First-principles data

SrPdCl₆ (R3̄) / PBEsol (remark: doubtful: two programs disagree under PBEsol) / ν_H: 0.347 / polycrystalline longitudinal sound velocity: 3.371 km/s
cubic perovskite potassium metatantalate / r²SCAN / ν_H: 0.236 / polycrystalline longitudinal sound velocity: 7.480 km/s / transverse wave speed c_T in a polycrystalline solid: 4.399 km/s / Debye characteristic temperature from elastic data: 621.1 K; vs experiment: Poisson's ratio 0.27, Debye temperature 311 K (single crystal)
TlInF₆ (R3̄), lattice parameters set to BiInF₆ values / r²SCAN (remark: doubtful: two programs disagree under PBEsol) / ν_H: -0.012 / polycrystalline longitudinal sound velocity: 2.436 km/s
Rb₃NiH₆ (Fm3̄m) / AM05 / ν_H: 0.259 / polycrystalline longitudinal sound velocity: 3.281 km/s / transverse wave speed c_T in a polycrystalline solid: 1.870 km/s / Debye characteristic temperature from elastic data: 243.6 K
Sr3CaO4 (Pm-3m) / r²SCAN / ν_H: 0.232 / polycrystalline longitudinal sound velocity: 6.313 km/s / transverse wave speed c_T in a polycrystalline solid: 3.729 km/s / Debye characteristic temperature from elastic data: 483.2 K
Ba₆SnO₈ (Fm3̄m), lattice parameters set to Sr₆SnO₈ values / PBEsol / ν_H: 0.375 / polycrystalline longitudinal sound velocity: 5.658 km/s / transverse wave speed c_T in a polycrystalline solid: 2.531 km/s / Debye characteristic temperature from elastic data: 329.6 K
Ge₇C (P4̄3m) / PBEsol / ν_H: 0.255 / estimated Vickers hardness (empirical correlation): 7.372 GPa / polycrystalline longitudinal sound velocity: 5.220 km/s / transverse wave speed c_T in a polycrystalline solid: 2.995 km/s / Debye characteristic temperature from elastic data: 365.8 K
PuSi₃ (Pm3̄m) / HSE06 (remark: not the ground state; doubtful) / ν_H: 0.263 / polycrystalline longitudinal sound velocity: 4.554 km/s / transverse wave speed c_T in a polycrystalline solid: 2.581 km/s / Debye characteristic temperature from elastic data: 334.6 K
Ir₃GaC (Pm3̄m) / r²SCAN / ν_H: 0.435 / polycrystalline longitudinal sound velocity: 4.479 km/s / transverse wave speed c_T in a polycrystalline solid: 1.522 km/s / Debye characteristic temperature from elastic data: 216.9 K
MgZr₃N₄ (Pm3̄m) / HISS+SOC / ν_H: 0.216 / polycrystalline longitudinal sound velocity: 8.923 km/s / transverse wave speed c_T in a polycrystalline solid: 5.370 km/s / Debye characteristic temperature from elastic data: 784.1 K
Mo₆RhPd (Pm3̄) / PBEsol / ν_H: 0.353 / polycrystalline longitudinal sound velocity: 6.050 km/s / transverse wave speed c_T in a polycrystalline solid: 2.881 km/s / Debye characteristic temperature from elastic data: 391.0 K
MgHf₃N₄ (Pm3̄m) / HISS+SOC / ν_H: 0.211 / polycrystalline longitudinal sound velocity: 6.847 km/s / transverse wave speed c_T in a polycrystalline solid: 4.144 km/s / Debye characteristic temperature from elastic data: 610.1 K
trilithium vanadate (I4̄3m) / HSE06 / ν_H: 0.206 / polycrystalline longitudinal sound velocity: 7.430 km/s / transverse wave speed c_T in a polycrystalline solid: 4.522 km/s / Debye characteristic temperature from elastic data: 733.3 K
Cs₂NaFeF₆ (Fm3̄m) / HSE06 / ν_H: 0.292 / polycrystalline longitudinal sound velocity: 3.684 km/s / transverse wave speed c_T in a polycrystalline solid: 1.996 km/s / Debye characteristic temperature from elastic data: 257.7 K
Cr2NiZn (P4/mmm) / r²SCAN / ν_H: 0.308
half-Heusler titanium nickel stannide (F4̄3m) / BLYP / ν_H: 0.273 / polycrystalline longitudinal sound velocity: 5.545 km/s / transverse wave speed c_T in a polycrystalline solid: 3.096 km/s / Debye characteristic temperature from elastic data: 389.6 K; vs experiment: Poisson's ratio 0.271 (half-Heusler, polycrystal, RUS), Debye temperature 417 K (calorimetric, low-temperature specific heat)
Zn2Pd6B (Fm-3m) / PBEsol / ν_H: 0.368 / polycrystalline longitudinal sound velocity: 4.899 km/s / transverse wave speed c_T in a polycrystalline solid: 2.238 km/s / Debye characteristic temperature from elastic data: 313.3 K
ordered Zn₀.₂₅Mg₀.₇₅S (P4̄3m) / r²SCAN / ν_H: 0.262 / polycrystalline longitudinal sound velocity: 4.809 km/s / transverse wave speed c_T in a polycrystalline solid: 2.731 km/s / Debye characteristic temperature from elastic data: 308.9 K
MgSnF6 (R-3) / r²SCAN (remark: doubtful: two programs disagree under PBEsol) / ν_H: 0.046
Ba2ZnUO6 (Fm-3m) / PBEsol / ν_H: 0.323 / polycrystalline longitudinal sound velocity: 4.934 km/s / transverse wave speed c_T in a polycrystalline solid: 2.525 km/s / Debye characteristic temperature from elastic data: 345.1 K
Ba₄Pd (Pm3̄m), lattice parameters set to Ba₄Ni values / PBEsol / ν_H: 0.263 / polycrystalline longitudinal sound velocity: 2.635 km/s / transverse wave speed c_T in a polycrystalline solid: 1.494 km/s / Debye characteristic temperature from elastic data: 137.6 K
Sr2CdSeO6 (Fm-3m) / PBEsol / ν_H: 0.316 / polycrystalline longitudinal sound velocity: 5.933 km/s / transverse wave speed c_T in a polycrystalline solid: 3.075 km/s / Debye characteristic temperature from elastic data: 439.5 K
AlCoNiCu (Pmmm) / r²SCAN / ν_H: 0.312 / polycrystalline longitudinal sound velocity: 5.869 km/s / transverse wave speed c_T in a polycrystalline solid: 3.068 km/s / Debye characteristic temperature from elastic data: 455.5 K
Zn₄N (Pm3̄m) / vdW-DF-cx / ν_H: 0.356 / polycrystalline longitudinal sound velocity: 4.802 km/s / transverse wave speed c_T in a polycrystalline solid: 2.269 km/s / Debye characteristic temperature from elastic data: 316.2 K